First-principles data

HfN8O4Ti7 (#44) by GGA-PBEsol -> Debye temperature from elastic constants 458.7 K
HfS4Ti (#82) by GGA-PBEsol -> Debye temperature from elastic constants 158.4 K
AgK5O2Se (#123) by WC -> Debye temperature from elastic constants 238.6 K
AlLaNi (#12) by HSE -> Debye temperature from elastic constants 300.3 K [experiment: AlLaNi (phase not stated): Debye temperature = 228 K (calorimetric, heat capacity)]
K2Se4SnZn (#121) by GGA-PBEsol -> Debye temperature from elastic constants 197.6 K
AuBaO2 (#65) by GAM -> Debye temperature from elastic constants 216.7 K
MnRh2Ga4 (P4/mmm) by GGA-PBEsol -> Debye temperature from elastic constants 339.2 K
Pt3V (#194) by MEAM (force field) -> Debye temperature from elastic constants 310.0 K
HgMn2S2Te (#44) by GGA-PBEsol (remark: not the ground state) -> Debye temperature from elastic constants 180.1 K
Ca3SeTe2 (#164), at the lattice parameters of Ca3STe2 by GGA-PBEsol -> Debye temperature from elastic constants 284.0 K
AsGaIn2P2 (#8) by MACE-MPA-0 (machine-learned potential) -> Debye temperature from elastic constants 280.7 K
CdLi2Se2SiTe2 (#42) by r²SCAN -> Debye temperature from elastic constants 202.0 K
In3Sc5 (#65) by GGA-PBEsol -> Debye temperature from elastic constants 263.5 K
BiO4Sb (#141) by GGA-PBEsol -> Debye temperature from elastic constants 298.2 K
Al2Cu (#139) by PET-OMAD-S (machine-learned potential) -> Debye temperature from elastic constants 279.9 K [experiment: Al2Cu (I4/mcm): Debye temperature = 402 K (single crystal, from elastic constants, pulse-echo-overlap elastic constants at 4.2 K)]
Al2SnTe (#122) by GGA-PBEsol -> Debye temperature from elastic constants 252.0 K
TaCu3Al (Cmcm) by r²SCAN -> Debye temperature from elastic constants 347.1 K
Ge4HfRu4Zr2 (#71) by r²SCAN -> Debye temperature from elastic constants 366.4 K
AgAlS2 (#84) by WC (remark: doubtful: it relaxed to a cell whose proportions differ from the given one's by over 8%) -> Debye temperature from elastic constants 158.9 K
Cd3Hg2Se5 (#44) by r²SCAN -> Debye temperature from elastic constants 163.8 K
O2PbS2Sr2 (#12) by r²SCAN -> Debye temperature from elastic constants 266.4 K
Ca2MgRu2 (#71) by GGA-PBEsol -> Debye temperature from elastic constants 310.0 K
K2Cd (P6/mmm) by HSE -> Debye temperature from elastic constants 71.62 K
CaLu3Se4 (#65) by GGA-PBEsol -> Debye temperature from elastic constants 264.9 K
Be2CdMgS4 (#156) by GGA-PBEsol -> Debye temperature from elastic constants 321.9 K
Cu2Se3Si (#9) by r²SCAN -> Debye temperature from elastic constants 298.7 K
Ir2TaW3 (#65) by r²SCAN -> Debye temperature from elastic constants 268.8 K
BeMg3S2Te2 (#160) by GGA-PBEsol -> Debye temperature from elastic constants 260.5 K
tetragonal CsI3Pb by PET-MAD-S 1.6 (machine-learned potential) -> Debye temperature from elastic constants 105.9 K
PRu6Zn5 (#71) by GGA-PBEsol -> Debye temperature from elastic constants 377.3 K
Re5Fe (Cmmm) by GGA-PBEsol -> Debye temperature from elastic constants 413.3 K
Cl5NiRb2 (#107) by r²SCAN -> Debye temperature from elastic constants 169.4 K